First-principles data

r2SCAN meta-GGA predicts that the Ga_Sn defect in ThCoSn [P-62m] (1/9 substitution) has an energy of substitution of -0.1 eV.

r²SCAN+rVV10 gives Nb2MoReS8 [Pmm2] a DOS within ~0.4 eV of EF of 0.479 states/eV per atom.

HSE06 hybrid DFT predicts that the (110) zinc-blende CdO surface (5.5 Å thin film) has a valence band maximum below the vacuum level of 6.4 eV.

PET-OMat-S (machine-learned potential) gives MnFe2 [P-3m1] a lowest optical-branch frequency at the BZ center (negative for an imaginary mode) of 181.2 1/cm.

PET-OMAD-S (machine-learned potential) gives the (100) D022 NbAl3 surface [I4/mmm] (3.8 Å thin film) a surface formation energy of 2.0 J/m^2.

r²SCAN+D3(BJ) gives a nanosheet of BiSbSTe2 [R3m] (number of layers: 1) a theoretical electronic band gap of 1.1 eV.

PET-OMat-S (machine-learned potential) gives the neutral Va_W defect in WVS4 [P-6m2] (24-atom supercell, elemental reference states) (remark: doubtful: it includes the strain energy of another functional's geometry) a defect formation energy of 6.1 eV.

r²SCAN+rVV10 gives titanium-site vanadium in HfTiCl8 [P2] (1/4 substitution) (remark: doubtful: it includes the strain energy of another functional's geometry) an energy of substitution of 2.2 eV.

SevenNet-l3i5 (machine-learned potential) predicts that the (100) SnPbGe2 surface [Pmn21] (6.6 Å thin film) has a surface formation energy of 0.4 J/m^2.

DFT (PBE) gives Cd6TeSSe4 [Cm] an enthalpy of formation of -0.6 eV/atom.

DFT (PBEsol) gives O substituting for F in PbF2 [Immm] (under +1.6% of biaxial strain in the (110) plane, 12.5% O) a total spin magnetic moment of the cell of 1 μB and a largest local spin magnetic moment μ_spin of 0.382 μB.

BLYP predicts that the Ru_Co defect in half-Heusler HfCoBi (1/8 substitution) (remark: doubtful) has a total spin magnetic moment of the cell of 0.233 μB and a largest local spin magnetic moment μ_spin of 0.022 μB.

r2SCAN meta-GGA gives the Ca_La defect (next to 7 Br and 2 Cl) in LaBr2Cl [Pm] (with 25% calcium) a total spin magnetic moment of the cell of 1 μB and a largest local spin magnetic moment μ_spin of 0.312 μB.

DFT-LDA gives the neutral Se_Ti defect in TiSnS3Se [P3m1] (24-atom supercell, elemental reference states) (remark: doubtful: it includes the strain energy of another functional's geometry) a defect formation energy of 4.3 eV.

r2SCAN meta-GGA predicts that the K_La defect in LaAu [Cmcm] (1/12 substitution) has a DOS within ~0.4 eV of EF of 0.775 states/eV per atom.

GFN1-xTB (tight binding) gives NbWS3Se [P3m1] a DOS within ~0.4 eV of EF of 0.528 states/eV per atom.

DFT (PBE) gives the Zn_Ga defect in LiPtGa2 [Fm-3m] (1/16 substitution) (remark: doubtful: it includes the strain energy of another functional's geometry) an energy of substitution of -0.1 eV.

DFT (PBE) predicts that the (11-20) surface of InBP2 [R3m] (3.7 Å film) has an avg. NN distance rNN of 2.050 Å, a film thickness (nucleus to nucleus) of 2.699 Å and a shortest interatomic distance of 1.875 Å.

DFT-LDA gives the (001) surface of ZrB12 [Fm-3m] (3.7 Å film) a surface formation energy of 4.1 J/m^2.

r²SCAN+D3(BJ) gives a neutral La vacancy in La2C3 [I-43d] (40-atom cell, La-rich) a defect formation energy of 2.3 eV.

r2SCAN meta-GGA predicts that ZrTaNbN3 [Cm] (remark: doubtful: it includes the strain energy of another functional's geometry) has an enthalpy of formation of -1.5 eV/atom.

RPBE gives the (110) zinc-blende FeN surface (8.9 Å thin film) (remark: doubtful) a DOS within ~0.2 eV of EF of 0.624 states/eV per atom.

PBE+D3(BJ) predicts that the (010) AgCu2Sn surface [P21/m] (9.0 Å thin film) has an E_vac − EF of 4.5 eV.

MACE-MPA-0 (machine-learned potential) predicts that the neutral V_Co defect in CoFe [R-3m] (32-atom simulation cell, Fe-rich chemical potentials) has a defect formation energy of 2.0 eV.

HSE06@PBE gives the neutral O_i defect in α-cristobalite SiO2 [P41212] (calculated in a cell of 24 atoms) a theoretical largest gap near EF of 6.868 eV and a theoretical energy gap between occupied and unoccupied states of 6.868 eV. As measured, undoped SiO2 (hexagonal, P3121) has a band gap of 8.9 eV (direct).

HSE06@PBE gives Sn2SiGeC4 [P-4m2] a theoretical largest gap near EF of 1.994 eV and a theoretical energy gap between occupied and unoccupied states of 1.994 eV.

HSE06 hybrid DFT predicts that the (110) surface of rock-salt AgCl [Fm-3m] (21.2 Å film) has a theoretical electronic band gap of 2.4 eV. Experimentally, bulk AgCl (Fm-3m) has a band gap of 3.3 eV (approximate).

vdW-DF-cx predicts that the neutral Si_Ge defect (site 2 of 4) in SnSi4CGe4 [Cm] (30-atom supercell, elemental reference states) (remark: doubtful: it includes the strain energy of another functional's geometry) has a defect formation energy of 0.0 eV.

HSE06@PBE predicts that WSSe [P-3m1] has a theoretical electronic band gap of 1.2 eV. When WSSe (P3m1) is measured, the optical gap is 1.89 eV (film, 1 layer, 4 K, reflectance contrast and photoluminescence).

PBE+D3(BJ) gives the neutral V_Se defect in WMoS2Se2 [P-6m2] (-1.5% biaxial strain in the (0001) plane of the ordered structure, 24-atom supercell, referenced to the pure elements) a defect formation energy of 2.6 eV.

r2SCAN meta-GGA predicts that the neutral Ge_Si defect (site 2 of 2) in GeSi3O8 [Immm] (48-atom supercell, elemental reference states) has a defect formation energy of 3.3 eV.

PBE0 gives the neutral V_P defect in InAlPSb [P3m1] (calculated in a cell of 36 atoms) a total spin magnetic moment of the cell of 1 μB and a largest local spin magnetic moment μ_spin of 0.063 μB.